- GeSi2C3 (Cm, #8), +1% biaxial strain in the (001) plane: HSE calculated E_g (direct) 2.579 eV
- Mg2Ni3As (R-3m): PBEsol+DMFT calculated band gap E_g 0.00 eV
- Li2CdGeS3Se (Cm): SevenNet-0 (machine-learned potential) softest optical mode frequency at q = 0 (negative if unstable) 62.27 cm-1
- W2VS5Te (Cm, #8): LAK DOS within ~0.2 eV of E_F 0.122 states/eV per atom, degree of spin polarisation around E_F -32.24 %, largest local spin magnetic moment μ_spin 0.819 Bohr magnetons
- Zr2N2Se (C2/m, #12): r²SCAN+D3(BJ)+SOC volume 15.2 Å^3/atom
- PbGe3 (I-42d, #122): r²SCAN DOS within ~0.2 eV of E_F 0.050 states/eV per atom
- CaBiSbTiO6 (R3, #146): GGA-PBEsol (remark: doubtful: the cell is unstable against strain in DFT) elastic constant C11 103.2 GPa, elastic constant C12 138.1 GPa, elastic constant C13 26.20 GPa, elastic constant C33 92.16 GPa, elastic constant C44 17.57 GPa
- AlInSSe2 (Cc, #9): DSH calculated band gap E_g 3.13 eV
- Ti8Mo2NiPt (I4/mmm, #139), -0.75% biaxial strain in the (100) plane: EAM (force field) volume 16.3 Å^3/atom
- YCoAl2 (Cmcm, #63), +1.5% uniaxial strain along [100]: HSE calculated band gap E_g 0.00 eV
- rock-salt tin monotelluride, +2% uniaxial strain along [110]: LDA (VWN) calculated band gap E_g 0.00 eV [measured: unstrained SnTe (rock salt, Fm-3m): band gap = 0.18 eV]
- InGa3P3As (R3m, #160): GFN1-xTB (tight binding) volume 23.4 Å^3/atom
- V (vanadium metal) (Im-3m, #229), +1.5% uniaxial strain along [111], other dimensions held: GGA-PBEsol electrical resistivity at 300 K 25.9 micro-ohm cm [measured: unstrained V (bcc, Im-3m): resistivity = 19 μΩ cm]
- beta1-Cu3Al (Fm-3m): PBEsol+SOC DOS within ~0.2 eV of E_F 0.267 states/eV per atom
- CrMoCo8 (P4/m): BEEF-vdW (remark: doubtful) DOS within ~0.2 eV of E_F 1.401 states/eV per atom, degree of spin polarisation around E_F -44.20 %, largest local spin magnetic moment μ_spin 1.546 Bohr magnetons
- cristobalite-type PNO (I212121, #24), -2% biaxial strain in the (010) plane: r²SCAN longest N–neighbour distance in the first coordination sphere 1.559 Å, perpendicular strain ε_⊥ along the (010) normal 0.122 %
- Ag2Hg2P2Se3S5 (P1): rMS-RPBEl (remark: doubtful: it includes the strain energy of another functional's geometry) alloy formation enthalpy from the Pc parent compounds AgHgPS4 and AgHgPSe4 -0.640 meV per atom
- Ca5NbO6 (C2/m, #12): MS-PBEl volume 13.5 Å^3/atom
- Lu3AlN (Pm-3m, #221): r²SCAN bulk modulus B 107 GPa
- AgCuIn2Te4 (I-4, #82), at 4 GPa: r²SCAN (remark: without LO-TO splitting) highest-frequency Γ mode without LO–TO splitting 193 cm-1
- Be2Hg2STe3 (Pmm2): r²SCAN conduction-band effective mass 0.10 m₀
- LaRu2AsP (I4mm, #107): r²SCAN DOS within ~0.2 eV of E_F 0.516 states/eV per atom, polarization-averaged intraband plasma energy 4.205 eV, basal-plane Drude plasma energy ħω_p 3.635 eV, Drude plasma frequency for light polarized along c 5.159 eV, direction-averaged ρλ 14.48 10⁻¹⁶ Ω m², basal-plane ρλ 20.19 10⁻¹⁶ Ω m²
- SrAu3Ag2 (P6/mmm, #191): SevenNet-0 (machine-learned potential) softest optical mode frequency at q = 0 (negative if unstable) -30.13 cm-1
- Cs2ScAlTe4 (C2), +1% biaxial strain in the (001) plane: DFT-LDA volume 38.9 Å^3/atom
- InGeS3 (C2/m, #12), -3% biaxial strain in the (001) plane: DFT-LDA volume 21.0 Å^3/atom
- KLaS2 (P63/mmc): r²SCAN static relative permittivity 11.9
- BaAu2SnS2Se2 (C2), on the lattice of BaAg2SnS2Se2: r²SCAN (remark: without LO-TO splitting) highest-frequency Γ mode without LO–TO splitting 332 cm-1
- LiYS2 (I41/amd, #141): r²SCANh calculated E_g (direct) 3.010 eV
- Hf2CrN (R-3m, #166): PET-OMat-S (machine-learned potential) elastic constant C44 47.04 GPa, ν (Hill average) 0.274, longitudinal sound velocity v_l (polycrystalline) 4.239 km/s, v_t (polycrystal) 2.365 km/s, Θ_D (elastic) 315.1 K
- Ag2GeS3 (Cc, #9), -1% biaxial strain in the (010) plane: r²SCAN elastic strain energy 1.052 meV per atom, direction-averaged in-plane stress σ_ip (positive for tension) -0.763 GPa
- BeHgMnTe3 (Imm2, #44): DFT-LDA (remark: not the ground state) magnetization M 0.83 μB per atom
- CaGeTe2 (R-3m), at 2 GPa: r²SCAN static relative permittivity 53.4